DFT results

At the HSE06 level, Ag2HgGeSe4 (I-4) shows a computed E<sub>gap</sub> of 0.81 eV. According to HSE06, PbAl<sub>4</sub>O<sub>8</sub> (C2/m, monoclinic) has a computed E<sub>gap</sub> of 3.94 eV. According to HSE06, CdZn2S3 (Cmc21) has a computed E<sub>gap</sub> of 2.86 eV. At the HSE06 level, ordered Mg<sub>0.5</sub>Cd<sub>0.5</sub>Te<sub>0.75</sub>Se<sub>0.25</sub> (C2, monoclinic) shows a computed E<sub>gap</sub> of 2.32 eV. According to r2SCANh, cubic SrTiO<sub>3</sub> (Pm-3m, cubic) has a computed E<sub>gap</sub> of 3.11 eV. Experimentally, it has a band gap of 3.3 eV (perovskite). According to HSE06, CuHgSI (Pna21) has a computed E<sub>gap</sub> of 1.79 eV. At the HSE06 level, SrMg<sub>2</sub>N<sub>2</sub> (P-3m1, trigonal) shows a computed E<sub>gap</sub> of 2.91 eV. According to HSE06, CuHg<sub>2</sub>GaS<sub>4</sub> (I-42m, tetragonal) has a computed E<sub>gap</sub> of 1.03 eV. At the HSE06 level, KCuZrS<sub>3</sub> (Cmcm, orthorhombic) shows a computed E<sub>gap</sub> of 1.46 eV. When it is measured, the optical gap is 1.4 eV (at an unstated temperature, by diffuse reflectance, on a powder). At the HSE06 level, sodalite-type Sr<sub>4</sub>Al<sub>6</sub>O<sub>12</sub>S shows a computed E<sub>gap</sub> of 4.45 eV. At the r2SCAN level, SrCaPrSbO<sub>6</sub> (P-1, triclinic) (remark: 4f levels left out) shows a computed E<sub>gap</sub> of 4.22 eV. At the HSE06+D3 level, Nd3AlTe6 (Cmc21) (remark: 4f levels left out) shows a computed E<sub>gap</sub> of 1.38 eV. According to r2SCAN+U, CaCr(PO4)2 (C2/m) has a computed E<sub>gap</sub> of 0.27 eV. According to r2SCAN+rVV10, Al(SO<sub>4</sub>)F (P-1, triclinic) has a computed E<sub>gap</sub> of 7.37 eV. At the r2SCAN level, full-Heusler Pd<sub>2</sub>HfSn shows a computed E<sub>gap</sub> of 0.00 eV. According to r2SCAN+rVV10, AgMgGaTe3 (Cc) has a computed E<sub>gap</sub> of 1.17 eV. At the HSE06 level, ZnAlPS (Pmm2, orthorhombic) shows a computed E<sub>gap</sub> of 2.24 eV. At the HSE06 level, Y<sub>3</sub>GaS<sub>2</sub> (Immm, orthorhombic) shows a computed E<sub>gap</sub> of 0.00 eV. According to HSE06 with spin-orbit coupling, hexagonal K<sub>2</sub>GeF<sub>6</sub> (P6<sub>3</sub>mc, hexagonal) has a computed E<sub>gap</sub> of 8.87 eV. At the HSE06+D3 level, LiCaCl<sub>3</sub> (Cmc2<sub>1</sub>, orthorhombic) shows a computed E<sub>gap</sub> of 6.88 eV. At the r2SCAN level, orthorhombic Ba<sub>2</sub>LaCu<sub>3</sub>O<sub>7</sub> shows a computed E<sub>gap</sub> of 0.00 eV. At the HSE06 level, ordered BeSiSb<sub>1.5</sub>P<sub>0.5</sub> (C2, monoclinic) shows a computed E<sub>gap</sub> of 1.08 eV. At the HSE06 level, ordered CuIn<sub>0.5</sub>Al<sub>0.5</sub>Se<sub>2</sub> (I-4, tetragonal) shows a computed E<sub>gap</sub> of 1.47 eV. According to revTPSS, YCrB4 (Pbam) has a computed E<sub>gap</sub> of 0.00 eV. In the lab, YCrB4 (Pbam) shows a band gap of 0.2 eV (orthorhombic YCrB4 type, 300 K, X-ray absorption and emission spectroscopy). According to r2SCAN, Pd8CuGe2 (Immm) has a computed E<sub>gap</sub> of 0.00 eV. According to HSE06, ZrNbO<sub>4</sub>F (P222<sub>1</sub>, orthorhombic) has a computed E<sub>gap</sub> of 4.81 eV. At the HSE06 level, ordered Ga<sub>0.5</sub>Al<sub>1.5</sub>O<sub>3</sub> (R-3, rhombohedral) shows a computed E<sub>gap</sub> of 6.89 eV. Experiment gives Ga0.5Al1.5O3 (alloy, R-3c) a band gap of 7.88 eV (film, XPS energy-loss onset). According to HSE06, BaMg<sub>2</sub>P<sub>2</sub> (P-3m1, trigonal) has a computed E<sub>gap</sub> of 1.78 eV. According to TASK, BaSrMgSb<sub>2</sub> (Cmc2<sub>1</sub>, orthorhombic) has a computed E<sub>gap</sub> of 1.54 eV. According to HSE06, BiSb2Te3 (P-3m1) has a computed E<sub>gap</sub> of 0.00 eV. According to r2SCANh, Sr<sub>2</sub>Ti<sub>3</sub>O<sub>8</sub> (Cmm2, orthorhombic) has a computed E<sub>gap</sub> of 2.94 eV. According to r2SCANh, AgTeO<sub>3</sub> (P2<sub>1</sub>/m, monoclinic) has a computed E<sub>gap</sub> of 2.60 eV.